1. TiZn₂ON₂ (Cmc2₁): r²SCAN volume 12 Å³/atom
2. YCu₂ScTe₄ (yttrium copper scandium telluride) (P2/m): r²SCAN volume 27 Å³/atom
3. Ba₄Cu₂O₇ (barium copper oxide) (C2/m): r2SCAN+U density 5.54 g/cm³, energy above competing phases 108 meV/atom
4. Mn12Fe17 (I-43m): r²SCAN volume 12 Å³/atom
5. NaAg₃HfTe₄ (sodium silver hafnium telluride) (P4̄3m), (1 1 0) surface: r²SCAN surface energy 0.4 J/m2
6. NaSn2As2 (R-3m): r2SCAN, from the Fermi surface mean plasma frequency 2.68 eV
7. Ba₂WO₅ (barium tungsten oxide) (Pnma): HSE volume 15 Å³/atom
8. Na₂Sr₃I₈ (sodium strontium iodide) (C2/m): r²SCAN density 3.74 g/cm³, energy above competing phases 22 meV/atom, cohesive energy 3.14 eV/atom
9. ZnCdSeS (R3m): DD-r2SCANH with spin-orbit coupling theoretical band gap 2.5 eV; vs experiment: Cd0.5Zn0.5S0.5Se0.5 (wurtzite, P63mc): band gap = 2.43 eV (film, 300 K, optical transmission)
10. Zr₂CoGa₈ intermetallic (P4/mmm): r2SCAN, from the Fermi surface mean plasma frequency 4.96 eV
11. Ca₂NdTaO₆ (calcium neodymium tantalum oxide) (Pc): r²SCAN electronic permittivity by r2SCAN 4.07
12. Ta2B (I4/mcm): r²SCAN volume 14 Å³/atom; vs experiment: volume = 13.56 Å³/atom (diffraction)
13. Cs₂PtF₆ (cesium platinum fluoride) (P3̄m1), element: F, hole: whole: r2SCAN, with a whole hole first inflection of the F K edge with a whole hole 683.9 eV, first peak of the F K edge with a whole hole 684.3 eV, cross-section at the first peak of the F K edge with a whole hole 0.678 Mb, tallest peak of the F K edge with a whole hole 684.3 eV
14. ZrTi₂N (zirconium titanium nitride) (Cmmm), (0 2 1) surface: r²SCAN surface energy 2.3 J/m2
15. CdSn₂As₂ (cadmium tin arsenide) (I4₁/amd): r2SCAN+rVV10 width of the hyperbolic range of photon energy 0.00 eV, chroma C* 6, lightness L* 65, redness a* 2, yellowness b* -6, least plasma energy over polarisations 1.35 eV
16. YCu₃Se₃ (yttrium copper selenide) (R3̄): HSE birefringence at 193 nm on HSE06's bands 0.072, refractive index at 193 nm on HSE06's bands 2.20
17. Zn₅In₂S₈ (zinc indium sulfide) (I4̄m2): DD-r2SCANH with spin-orbit coupling theoretical band gap 3.1 eV; vs experiment: Zn5In2S8 (hexagonal): band gap = 2.84 eV
18. chalcopyrite SnZnAs₂: strained cells' stresses (r2SCAN+rVV10) longitudinal modulus, as AMSET was given it 112 GPa
19. Sc₃PdCu₈ intermetallic (P3m1): r²SCAN net magnetic moment 0.0 μB/atom
20. Mo₅As₄ (molybdenum arsenide) (I4/m): r²SCAN shear modulus 90 GPa, Young's modulus 229 GPa
21. Be4WO7 (F-43m): r²SCAN Debye mean of the sound speeds 5.37 km/s, highest sound speed in any direction 8.96 km/s, lowest sound speed in any direction 4.22 km/s, acoustic impedance of a polycrystal 43.3 MRayl, least lattice thermal conductivity at 300 K by Cahill's model 1.62 W/(m K)
22. AlLiAs₂O₇ (C2): r2SCAN+rVV10 net magnetic moment 0.0 μB/atom
23. LiGe2N3 (Cmc21): HSE theoretical least direct gap 4.38 eV; vs experiment: band gap = 4.16 eV
24. Y₃InN₂ (yttrium indium nitride) (P6₃/mmc): r²SCAN resistivity at 300 K of a square wire 8 nm wide in r2SCAN, with any correction for spin-orbit coupling 35.9 μΩ cm, Drude lifetime of the electrons at 300 K in r2SCAN, with any correction for spin-orbit coupling 9.2 fs, phonon-limited resistivity at 77 K by Ziman's formula in r2SCAN, with any correction for spin-orbit coupling 6.90 μΩ cm, plasma energy in r2SCAN, with any correction for spin-orbit coupling 3.89 eV, rise of the phonon-limited resistivity with temperature at 300 K 0.360 % per K, ratio of the highest to the lowest resistivity by direction in r2SCAN, with any correction for spin-orbit coupling 16.02